When CsAg2I3 in Pnma, orthorhombic is calculated with r2SCAN+rVV10, the hydrogenic donor binding energy is 93.8 meV, the donor Bohr radius is 10.7 Å and the ε_static (point-charge screening) is 7.9.
When LiInTe2 in I-42d, tetragonal is calculated with HSE06+D3, the atomic volume is 30.8 Å3/atom.
When Ba6ZnSnON in P2 is calculated with r²SCAN, the atomic volume is 33.4 Å3/atom.
We ran r²SCAN on Ga27As25N2 in P1 and found that its G is 49 GPa and its Young's modulus E is 121 GPa.
We ran r²SCAN on the (116) surface of NdNi2Ge2 in I4/mmm (no spin) and found that its work function Φ is 3.87 eV.
When LaCoO3 in Pnma, orthorhombic is calculated with r2SCAN+U, the atomic volume is 11.9 Å3/atom. Experiment gives LaCoO3 (Pm-3m) a volume of 11.15 Å³/atom (diffraction).
When fluorite-type CoSi2 in Fm-3m is calculated with r2SCAN with the RPA's correction, the mean formation energy of a set of vacancies (RPA-corrected) is 1.57 eV.
We ran derived from the study of a defect (r2SCAN, against HSE06's band edges), and from the study of self-trapping (r2SCAN, with the carrier's self-interaction removed) on CaNb2O6 in Pnma, orthorhombic and found that its hole-to-proton replacement energy is -2.16 eV.
When interstitial H in As4S3 in Pnma is calculated with r2SCAN+rVV10, against HSE06's band edges (remark: relaxed again to a volume 9% larger than its try's), the deepest defect transition level, from the nearer of the VBM and CBM is 1.28 eV, the donor transition level below the conduction band minimum is 1.28 eV, the acceptor transition level relative to the valence band maximum is 1.47 eV and the defect formation energy of interstitial hydrogen in the +1 charge state for E_F at the top of the valence band is 0.50 eV.
We ran r²SCAN on Mn2Co5Ir13 in P4/mmm, tetragonal and found that its ΔH_f is -0.07 eV/atom.
We ran r²SCAN on Mg3Sc4O6N2 in I4/mmm, tetragonal and found that its incompressibility is 179 GPa.
When ThSb3N in P4/nmm is calculated with PBEsol, the incompressibility is 81 GPa.
We ran r2SCAN+rVV10 on Cs3CaSn2Br9 in P-3c1, trigonal and found that its D_calc is 4.11 g/cm³, its E_compound − E_competing phases is 13 meV per atom and its cohesive energy of the solid is 3.30 eV/atom.
When interstitial H in La4V3O12(PO4) in P1 is calculated with r2SCAN, against HSE06's band edges, the donor transition level below the conduction band minimum is 1.46 eV, the acceptor transition level relative to the valence band maximum is 4.67 eV, the deepest defect transition level, from the nearer of the VBM and CBM is 1.46 eV and the formation energy of interstitial H⁺ with the Fermi level at the valence band maximum (H2 gas reference) is -2.23 eV.
We ran r²SCAN on cinnabar-type HgSe in P3121, trigonal and found that its G is 11 GPa and its Young's modulus E is 26 GPa. In experiments on HgSe (F-43m), the shear modulus is 14.8 GPa (isotropic average of measured elastic constants).
We ran r²SCAN on the (20-3) surface plane of Na2Ba4(O2)5 in C2/m, monoclinic and found that its surface energy is 0.34 J m⁻².
When HfSiAs in Pnma, orthorhombic is calculated with r²SCAN, the D_calc is 8.81 g/cm³, the E_compound − E_competing phases is 61 meV per atom, the cohesive energy of the solid is 5.34 eV/atom and the D(E_F) is 0.39 per eV per atom.
When the (12-1) surface plane of Rb4Cd2WO2F10 in Pm, monoclinic is calculated with r2SCAN+rVV10, the surface energy is 0.31 J m⁻².
When the (0001) surface plane of Co2Ge3 in P-3m1, trigonal is calculated with r²SCAN, the surface energy is 0.75 J m⁻².
We ran r2SCAN+U on CaFe3O(PO4)3 in P21/m, monoclinic and found that its ΔH_f is -2.40 eV/atom.
We ran PBEsol on half-Heusler NbCoGe and found that its ΔH_f is -0.58 eV/atom.
When In2GaAs3 in Imm2, orthorhombic is calculated with r²SCAN, the atomic volume is 26.5 Å3/atom.
We ran HSE06 on SrCaNCl in R3m, rhombohedral and found that its ν of the strongest IR band at the HSE06 level is 284 cm⁻¹, its HSE06 I_IR of the most intense line is 1845 km/mol per formula unit, its summed intensity of all IR-active modes per unit volume with the HSE06 hybrid functional is 30.72 km/mol per Å³, its HSE06-calculated ratio of the strongest infrared line's strength to the summed strength of all lines is 72 % and its highest Γ-point phonon frequency without LO–TO splitting (HSE06) is 418 cm⁻¹.
When Zn3WN4 in I-42m, tetragonal is calculated with HSE06, the atomic volume is 12.2 Å3/atom.
We ran band alignment in G0W0 (on r2SCAN's bands) on the (101) surface plane of GaAsO4 in P2/c, monoclinic and found that its G0W0 ionization potential is 10.25 eV and its electron affinity χ of the lowest-energy surface from G_0W_0 is 3.76 eV.
When Ca2FeCr2TiO8 in Pmn21, orthorhombic is calculated with r²SCAN, the G is 104 GPa and the Young's modulus E is 263 GPa.
We ran r²SCAN on HfZrC in Imma, orthorhombic and found that its incompressibility is 142 GPa.
We ran the study of adsorption in HSE06 (starting from r2SCAN+rVV10's structures) on the (110) surface plane of Ni2Cu2Zn3Ge in P4/mmm, tetragonal and found that its HSE06-calculated hydrogen adsorption energy ΔE_H is -0.40 eV.
We ran vdW-DF-cx on CsRbHg in R3m, rhombohedral and found that its atomic volume is 63.8 Å3/atom.
When AuSnAsTe in R3m, rhombohedral is calculated with r2SCAN+rVV10, the magnetization M is 0.00 μB per atom.
We ran r²SCAN on Rh2ZnTe in R-3m, rhombohedral and found that its G is 39 GPa and its Young's modulus E is 107 GPa.
When zircon-type LuVO4 in I41/amd is calculated with r²SCAN, the incompressibility is 151 GPa. Measurements on it find a bulk modulus of 147 GPa (powder, high-pressure X-ray diffraction in methanol-ethanol).